DFT results

Within r2SCAN, K2NiF6 [Fm-3m] is found to have a density of 3.21 g/cm³ and a cohesive energy of 3.79 eV/atom. silicon(IV) fluoride (SiF₄) [#217] was studied in HSE06+D3, where its net magnetic moment equals 0.0 μB per atom. In the lab, Te2Cl (Pnma) shows a density of 5.08 g/cm³ (single crystal, X-ray density, X-ray diffraction). Within HSEsol, Te2Cl [Pnma] (no spin) is found to have a calculated least direct gap of 1.77 eV and a density of 4.62 g/cm³. Mg4Ni3O8 [I4/mmm] was studied in a study of an altermagnet's splitting in HSE06 (with r2SCAN+U's k-mesh correction) (remark: from a coarse k-mesh), where its mean altermagnetic splitting in HSE06 equals 0.059 eV. Within r2SCAN, BaReO₃Cl₃ [#1] is found to have a calculated least direct gap of 2.71 eV. Within r2SCAN+rVV10, La₂IBr₂ [#12] is found to have a net magnetic moment of 0.0 μB per atom. SmO(OH) [#11] was studied in vdW-DF-cx (remark: 4f moments left out), where its net magnetic moment equals 0.0 μB per atom. Within r2SCAN+U, NaLiV2O4 [Cm] is found to have a formation energy of -2.4 eV per atom. RbMoF4 [P4/mbm] was studied in r2SCAN, where its largest atomic moment equals 1.66 μB, its magnetisation equals 0.00 T and its lead of parallel spins over the best other order equals -31 meV per magnetic atom. Li₅Co₂F₁₂ [#149] was studied in HSE06, where its band gap by HSE06 equals 3.23 eV. Within r2SCAN+U, Mg5Ni4O6(OH)3F3 [P3m1] is found to have a formation energy of -2.2 eV per atom. FeTiSiO₅ [#15] was studied in r2SCAN+U, where its calculated band gap equals 1.9 eV. SrFeOSe [#186] was studied in HSE06, where its calculated band gap equals 2.4 eV. NiVCl₆ [#162] was studied in r2SCAN+U (remark: the magnetic order is undecided), where its net magnetic moment equals 0.4 μB per atom. Within r2SCAN, Cu2FeGeS4 [P-4m2] is found to have a formation energy of -0.4 eV per atom. AgSn₂IrS₆ [#12] was studied in r2SCAN+rVV10, where its density equals 5.63 g/cm³, its energy above competing phases equals -33 meV/atom and its cohesive energy equals 4.13 eV/atom. NaMnP [P4/nmm] was studied in a test of r2SCAN's magnetic order (no splitting calculated), where its mean altermagnetic splitting in HSE06 equals 0.000 eV. Within PBE, RbFe₂SbTe₂ [#63] is found to have a density of 5.15 g/cm³, an energy above competing phases of 129 meV/atom, a cohesive energy of 3.26 eV/atom and a states at Fermi level of 0.59 per eV per atom. Experimentally, CuAl (C2/m) has a volume of 14.03 Å³/atom (diffraction). η2-CuAl was studied in r2SCAN, where its volume equals 14 Å³ per atom. Within r2SCAN, Co₂Ni₃Zn₅ [#99] is found to have a formation energy of -0.1 eV per atom. Within r2SCAN, ThMnZnGe₂ [#131] is found to have a formation energy of -0.5 eV per atom. KLaO₂ [#166] was studied in QSGW with the vertex, where its band gap by QSGW with the vertex equals 6.75 eV and its least direct gap by QSGW with the vertex equals 6.75 eV. Cr₇Se₉Cl₃ [#8] was studied in r2SCAN, where its formation energy equals -1.0 eV per atom. Within r2SCAN, Ca₂WPN₅ [#129] is found to have a calculated band gap of 0.1 eV.